Calculated properties

compound, symmetry, theory, result, observed
TiCoNi2, Amm2, r2SCAN meta-GGA, "share of the positive part of the expansion at 300 K that modes with a negative Grüneisen parameter cancel, by r2SCAN 0.00 %; mean linear thermal expansion at 300 K in the full quasi-harmonic approximation by r2SCAN 10.7 10⁻⁶/K; thermal stress on silicon for each kelvin (from the expansion by r2SCAN) 2.72 MPa/K", -
La2MgPtO6, "P2_1/c, #14", perturbation theory (r2SCAN), "electronic permittivity, as AMSET was given it 5.0", -
ScNiGe, Pnma, r2SCAN+rVV10, volume 15 Å³/atom, -
N2O, "Pnma, #62", "r2SCAN, with a whole hole", cross-section at the first peak of the N K edge with a whole hole 4.557 Mb; first peak of the N K edge with a whole hole 401.05 eV; first inflection of the N K edge with a whole hole 400.7 eV; tallest peak of the N K edge with a whole hole 404.3 eV, -
tapiolite-(Mn) (MnTa2O6), -, r2SCAN+U, volume 12 Å³/atom, MnTa2O6 (Pbcn): volume = 11.71 Å³/atom (diffraction)
Pt6AuSb, Fm-3m, GGA-PBEsol, phonon-limited resistivity at 300 K along the best direction 28.66 μΩ cm; ratio of the highest to the lowest resistivity by direction 1.00; phonon-limited resistivity at 77 K by Ziman's formula 6.30 μΩ cm; rise of the phonon-limited resistivity with temperature at 300 K 0.341 % per K; Drude lifetime of the electrons at 300 K 10.6 fs; plasma energy in PBEsol 4.02 eV, -
La3SiTe2, Fddd, r2SCAN+rVV10, bulk modulus 59 GPa, -
Fe3Ir, Fm-3m, r2SCAN meta-GGA, width of the hyperbolic range of photon energy 0.00 eV; chroma C* 8; lightness L* 80; redness a* -2; yellowness b* 8; least plasma energy over polarisations 5.56 eV, -
RuRh8, "I4/mmm, #139", r2SCAN meta-GGA, net moment 0.0 μB/atom, -
Cu2InAlSe4, I-4, Boltzmann equation in r2SCAN, "share of the lattice thermal conductivity that is tunnelling between modes at 300 K by the Boltzmann equation in r2SCAN 2.14 %; ratio of the lattice thermal conductivity in r2SCAN at 300 K in the best direction to that in the worst 1.03; lattice thermal conductivity in r2SCAN at 300 K in the worst direction 5.07 W/(m K); mean width of the phonons, as a share of their frequency, in r2SCAN at 300 K 2.4 %; mean lattice thermal conductivity at 300 K by the Boltzmann equation in r2SCAN 5.12 W/(m K)", -
Na2MnSiO4, Pc, "HSE06, on the structure from r2SCAN", electronic permittivity 2.57, -
FeGa, "P4/mmm, #123", r2SCAN meta-GGA, energy of formation 0.0 eV/atom, -